Calculated properties

formula & space group & case & theory & remark & result & experiment \\
\hline
Mg4GeSiO8 & P3m1 & uniaxial [0001] strain of -0.8% & PBEsol & - & electron band mass 0.41 mₑ & - \\
wilkmanite (trinickel tetraselenide) & C2/m & - & PBE & - & cell volume per atom 16.9 Å³ per atom & volume = 16.79 Å³/atom (diffraction) \\
ordered Sn0.2Si0.3Ge0.5 & I-4m2 & - & PBE & doubtful: it includes the strain energy of another functional's geometry & E_f 0.08 eV/atom & - \\
Ti4CN3 & Cmmm & - & r2SCAN & - & maximum first-shell Ti–neighbour separation r_max 2.155 angstrom & - \\
CuBiO2 (copper bismuth oxide) & Immm & -1.5% (010) biaxial strain & LAK & - & electron band mass 0.41 mₑ & - \\
24R-silicon carbide & R3m & P = 6 GPa & LDA & - & cell length a 3.042 angstrom; cell parameter along the c axis 59.68 angstrom; crystal density 3.341 g/cm3; average nearest-neighbour interatomic distance 1.863 angstrom; shortest C nearest-neighbour distance 1.862 angstrom; maximum first-shell C–neighbour separation r_max 1.870 angstrom & SiC (21R, R3m) at ambient pressure: a = 3.08, c = 52.89 Å; SiC (phase not stated) at ambient pressure: density = 3.16 g/cm³ \\
ideal β-cristobalite GeO2 & Fd-3m & - & PBEsol+U & - & calculated lowest direct band-gap energy E_dir 2.868 eV & GeO2 (rutile, P42/mnm): band gap = 4.68 eV (10 K, optical absorption) \\
BaSrRu2O6 & Fm-3m & - & revPBE & - & calculated electronic band gap 0.00 eV & - \\
AlBNP & P-6m2 & - & rev-vdW-DF2 & - & calculated electronic band gap 0.40 eV & - \\
Ga3Te4 & Fd-3m & - & PBE+D3(BJ) & - & average DOS within approximately ±0.4 eV of the Fermi level 0.297 states/eV per atom & - \\
lanthanum lutetium oxide & P3m1 & +1% (0001) biaxial strain & PBEsol & - & calculated electronic band gap 3.98 eV & LaLuO3 (Pnma): optical gap = 5.6 eV (at an unstated temperature, on a single crystal) \\
ordered W0.5Mo0.5O3 & Pm & +2% (001) biaxial strain & rev-vdW-DF2 & - & maximum first-shell Mo–neighbour separation r_max 2.182 angstrom; strain perpendicular to the (001) plane -2.832 % & - \\